Calculations on the RbMg4P3 (0001) surface in R-3m, No. 166 with r²SCAN+rVV10 yield a surface energy per unit area of 0.53 J/m^2.
With Meep, on r²SCAN with the gap of HSE06, we obtain for Sr2Ti6O13 in C2/m, No. 12 a wire-grid polarizer extinction ratio at 248 nm of 9.4 dB and a WGP transmittance at 248 nm of 71 %.
Calculations on the spinel Ni2GeO4 (1 0 0) surface with r²SCAN+U+rVV10 (remark: may be polar) yield a surface energy per unit area of 1.94 J/m^2.
With HSE06, with faces that a learned potential relaxed and DFT didn't, we obtain for ilmenite-type ZnTiO3 in R-3, No. 148 a nanoparticle formation energy ΔEf at a size of 5 nm, using slab models relaxed only with a machine-learned interatomic potential of -2.431 eV atom⁻¹.
Calculations on Sc5Ga2Bi in I4/mcm, No. 140 with DFT-r2SCAN yield a formation energy per atom of -0.65 eV atom⁻¹.
With DFT-HSE06, we obtain for AlN in Fm-3m a formation energy per atom of -1.37 eV atom⁻¹. When AlN (P63mc) is measured, the formation enthalpy is -318 kJ/mol (298.15 K).
With an optimally tuned hybrid with spin-orbit coupling, we obtain for InTe in R3m, No. 160 a calculated E_gap of 0.91 eV. When InTe (tetragonal TlSe-type, I4/mcm) is measured, the band gap is 0.4 eV (77 K, scanning tunnelling spectroscopy).
Calculations on Mg2SeS in P-4m2, No. 115 (donors: 5, acceptors: 5, bias: 0.3, share: 32) with HSE06's form (at 32% exact exchange) with spin-orbit coupling yield a calculated offset of the lowest direct gap above the band gap of 0.00 eV and an electron density-of-states effective mass on the n side of 0.26 mₑ.
Calculations on tetragonal AgGaS2 with DFT-r2SCAN yield a bulk modulus of 68 GPa. Measurements on it find a bulk modulus of 66.8 GPa.
Calculations on YAu in Cmcm, No. 63 with DFT-r2SCAN yield a shear modulus of 16 GPa and an E of 47 GPa.
Calculations on Zn2Sn2SbAs3 in C2 with r²SCAN+rVV10 yield a shear modulus of 33 GPa and an E of 84 GPa.
Calculations on CsNdCdTe3 in Cmcm, No. 63 with DFT-r2SCAN yield a bulk modulus of 18 GPa.
With DFT-r2SCAN, we obtain for the (102) surface of TbFeB in Pnma a surface energy per unit area of 1.50 J/m^2.
Calculations on Co2NiGe2 in Pmma with r²SCAN, from the Fermi surface yield an average Drude plasma frequency of 4.12 eV.
With DFT-r2SCAN, we obtain for Zr2S3 in Fddd, No. 70 a net magnetic moment μ of 0.00 Bohr magnetons per atom.
With r²SCAN+rVV10, we obtain for Cd(SH)Br in P63mc a formation energy per atom of -0.64 eV atom⁻¹.
Calculations on Y2MgGa2 in P4/mbm, No. 127 with DFT-r2SCAN yield a ρph(300 K) along the best-conducting direction (r2SCAN, SOC-corrected where applicable) of 34.49 μΩ cm.
With G0W0 with the Bethe-Salpeter equation (from r²SCAN), we obtain for AlS in R3m a G0W0-BSE energy of the first direct exciton of 3.36 eV and a calculated electron–hole binding energy counted in the optical gap E_opt of 0.51 eV.
Calculations on Zr2CAs in P63/mmc with DFT-PBEsol yield a cell volume per atom of 16.0 Å³ per atom.
Calculations on SrTa4O11 in P6322, No. 182 with r²SCAN+rVV10 yield a shear modulus of 45 GPa and an E of 126 GPa.
Calculations on Ta2Cr3Si in P63/mmc with r²SCAN+rVV10 yield a net magnetic moment μ of 0.00 Bohr magnetons per atom.
With r²SCAN+rVV10, we obtain for the Mg3Te2S (3 3 -1) surface in Cc, No. 9 a surface energy per unit area of 0.54 J/m^2.
With DFT-PBEsol, we obtain for NaHf3N4 in P63/mmc, No. 194 a ρ of 10.46 g/cc, an energy above the lowest-energy combination of other phases of 25 meV/atom and a DOS at the Fermi level of 0.16 per eV per atom.
Calculations on YZr3N4 in Pm-3m, No. 221 with isotropic Eliashberg theory in PBEsol yield a superconducting critical temperature Tc from the isotropic Eliashberg equations of 5.1 K.